PET-MAD-S 1.6 (machine-learned potential) gives thortveitite-type indium germanate [C2/m, no. 12] (+3.6% biaxial strain in the (010) plane, other dimensions held) an elastic strain energy of 33.64 meV per atom and an average in-plane normal stress (+ tensile, − compressive) of 10.74 GPa.
PET-OMAD-S+D3(BJ) (machine-learned potential) gives monoclinic Al3As2InP2 [C2, no. 5] a cell volume per atom of 22.1 Å³/atom.
PBE+D3(BJ) predicts that hexagonal HgSe2Sn [P-6m2, no. 187] (remark: doubtful) has a D(E) averaged from about 0.2 eV below to about 0.2 eV above EF of 0.058 states/eV per atom.
WC predicts that PtPd2Ni3Si3 [Amm2] (+1.6% biaxial strain in the (010) plane) has a calculated electronic band gap of 0.00 eV.
PBE gives Au5PdSn6 [P-3m1] a calculated electronic band gap of 0.00 eV.
r2SCAN gives trigonal ordered Ga0.5Al0.5P [P3m1, no. 156] a cell volume per atom of 20.4 Å³/atom.
PBE+U predicts that Li3VO4 [Pmn21] has a calculated Eg (direct) of 4.336 eV. Experimentally, it has an optical gap of 3.87 eV (single crystal, UV-visible transmission edge).
PBE predicts that monoclinic CdMg3O6Zn2 [Cm, no. 8] (-2% biaxial strain in the (001) plane) has a cell volume per atom of 12.7 Å³/atom.
LDA gives rhombohedral BaTiO3 [R3m] (-0.8% biaxial strain in the (0001) plane) a calculated electronic band gap of 1.94 eV. When unstrained BaTiO3 (P4mm) is measured, the band gap is 3.05 eV (ceramic, 298 K).
RPBE gives BaPb2As2O8 [P1] (+1% biaxial strain in the (010) plane) a calculated Eg (direct) of 3.693 eV.
mBJ predicts that tetragonal AlSe2Tl [I4/mcm, no. 140] (+1.5% biaxial strain in the (100) plane) has a calculated electronic band gap of 1.10 eV.
SevenNet-l3i5 (machine-learned potential) gives rhombohedral AsGaInN [R3m, no. 160] (remark: without LO-TO splitting) a highest-frequency Γ mode without LO–TO splitting of 417 1/cm.